HSE12 gives a (100) surface slab of BiCuO₃ (about 10 Å thick (on the ordered crystal's own axes)) a theoretical Eg of 0.00 eV.

vdW-DF3-opt1 predicts that B substituting for Ga (next to 4 N) in Ga5AlN4P2 (R3) (1 in 10) (remark: doubtful: it includes the strain energy of another functional's geometry) has a ΔE_sub of 2.48 eV.

PBEsol gives a PdNbSi(1 1 0) slab (Pnma) (9.7 Å film) an average DOS within approximately ±0.2 eV of the Fermi level of 0.674 states/eV per atom.

r2SCAN+SOC gives the (311) surface of BaBi3 (Pm-3m) (4.6 Å film) (remark: doubtful: it includes the strain energy of another functional's geometry) a specific surface energy of 0.37 J/m².

PBEsol gives the (0 0 1) facet of CoTeO₃ (cobalt tellurite) (Pnma) (7.9 Å film) (remark: not the ground state) an E_vac − E_CBM of 4.48 eV.

EAM (force field) predicts that ZrPd5Ag2 (I4/mmm) has a B0 of 132 GPa.

B3LYP gives a neutral Va_Cl center in VCl₃ (vanadium(III) chloride) (P3̄1m) (24-atom cell) a theoretical HOMO-LUMO energy gap ΔEHL of 0.880 eV, a total magnetic moment per cell of 13 Bohr magnetons and a highest spin moment of any atom of 2.101 Bohr magnetons.

rVV10 gives a two-dimensional (2D) nanosheet of TiSTe (R3̄m) (2 layers) (remark: doubtful) a WF of 5.15 eV.

PBEsol gives RuO2 (P42/mnm) a volume of 10.3 A^3/atom. When it is measured, the volume is 10.45 Å³/atom (diffraction).

HSE06 predicts that Pd8Cu (I4/mmm) has a theoretical Eg of 0.00 eV.

PET-OMat-S+D3(BJ) (machine-learned potential) predicts that HfCs₂Br₅I (I4mm) has a volume of 37.3 A^3/atom.

r2SCAN gives a Pt_Ni center (site 1 of 4) in Ni₄Co₂Fe₃Mn₃ (P4mm) (12.5% Pt) an average DOS within approximately ±0.4 eV of the Fermi level of 0.821 states/eV per atom, a spin polarisation near the Fermi level of -16.63 %, a total magnetic moment per cell of 46.53 Bohr magnetons and a highest spin moment of any atom of 3.416 Bohr magnetons.